DFT results

1. C$_2$H$_6$N$_4$Se$_2$ (space group P2$_1$/c, no. 14): r²SCAN+D3(BJ) volume 11.3 Å³ per atom
2. Ca3GeO5 (space group P-43m), -1% biaxial strain in the (001) plane: DFT-PBEsol volume 14.1 Å³ per atom
3. Cu-Co compound Cu$_{13}$Co$_2$ (space group C2/m, no. 12): DFT (r2SCAN) volume 11.5 Å³ per atom
4. Cu-Al compound Cu$_2$Al (space group I4/mmm, no. 139): LAK volume 12.8 Å³ per atom
5. Co-Pt-Ni-Al compound CoPtNi$_3$Al$_3$ (space group Amm2, no. 38), (010) biaxial strain, ε = +0.5%: DFT-PBEsol volume 12.0 Å³ per atom
6. NbRuSi (space group Pnma): DFT (r2SCAN) volume 14.7 Å³ per atom
7. Ta-Cd compound Ta$_2$Cd (space group I4/mmm, no. 139): AM05 volume 18.5 Å³ per atom
8. La-Zr-Sn compound La$_2$ZrSn$_2$ (space group Immm, no. 71): DFT-PBEsol volume 29.2 Å³ per atom
9. ScInAlN3 (space group P3m1), +1.2% uniaxial strain along [0001]: SevenNet-l3i5 (machine-learned potential) volume 13.8 Å³ per atom
10. Hf2ZrTiO8 (space group Pmm2): DFT (r2SCAN) volume 19.7 Å³ per atom
11. HfTi2Ga4 (space group Immm): hybrid DFT (HSE06) volume 16.4 Å³ per atom
12. Ag$_2$TiWO$_6$ (silver titanium tungsten oxide) (space group R3, no. 146): DFT-PBEsol volume 12.6 Å³ per atom
13. trigonal Cs2CeI6 (space group P-3m1): DFT (r2SCAN) volume 47.9 Å³ per atom
14. CaS$_2$ (calcium sulfide) (space group Pna2$_1$, no. 33): hybrid DFT (HSE06) volume 22.8 Å³ per atom
15. CuNCO (space group R$\bar{3}$, no. 148): r²SCAN+D3(BJ) volume 12.3 Å³ per atom
16. Sc4AsSb2Bi (space group P2/m): DFT-PBEsol volume 23.6 Å³ per atom
17. La$_3$InN$_2$ (lanthanum indium nitride) (space group P6$_3$/mmc, no. 194): DFT-PBEsol volume 22.5 Å³ per atom
18. Zn$_3$V$_2$O$_8$ (zinc vanadium oxide) (space group R$\bar{3}$m, no. 166): DFT (r2SCAN) volume 11.0 Å³ per atom
19. Y3In5 (space group Cmmm): r²SCAN+SOC volume 25.6 Å³ per atom
20. L12 TiPd$_3$, (111) biaxial strain, ε = -2%: MEAM (force field) volume 14.6 Å³ per atom [lab value: unstrained TiPd3 (Pm-3m): volume = 13.94 Å³/atom (diffraction)]
21. ordered Mg$_{0.25}$Hg$_{0.5}$Zn$_{0.25}$Te (space group P$\bar{4}$m2, no. 115): DFT (r2SCAN) volume 33.2 Å³ per atom
22. C14H18Au2Cl4N2 (space group C2/m): r²SCAN+D3(BJ) volume 11.0 Å³ per atom [lab value: volume = 11.88 Å³/atom (298 K, diffraction)]
23. Zr-Pd-Al compound ZrPdAl (space group Imma, no. 74): AM05 volume 16.7 Å³ per atom
24. SiI3 (space group R-3): PET-OMat-S+D3(BJ) (machine-learned potential) volume 40.6 Å³ per atom [lab value: volume = 40.90 Å³/atom (173 K, diffraction)]
25. Ti5SSe8Te (space group P3m1): rev-vdW-DF2 volume 21.7 Å³ per atom
26. YbMn2Sn2 (space group I4/mmm): MS-B86bl (remark: not the ground state; doubtful) volume 23.3 Å³ per atom
27. GdCoPbSi$_2$ (gadolinium cobalt lead silicide) (space group Fmm2, no. 42): PET-OMat-S (machine-learned potential) volume 19.2 Å³ per atom
28. In5PAs4 (space group Imm2): GFN1-xTB (tight binding) volume 27.8 Å³ per atom
29. ordered Mg$_{0.25}$Zn$_{0.75}$WS$_4$ (space group C2, no. 5): DFT-PBEsol volume 20.8 Å³ per atom
30. ordered ZnS$_{0.5}$Se$_{0.25}$Te$_{0.25}$ (space group C2, no. 5): DFT (r2SCAN) volume 22.4 Å³ per atom
31. Fr$_4$CdP$_2$ (francium cadmium phosphide) (space group R$\bar{3}$m, no. 166): r²SCAN+SOC volume 47.6 Å³ per atom
32. B$_4$P$_3$As (space group R3m, no. 160): DFT-PBEsol volume 12.0 Å³ per atom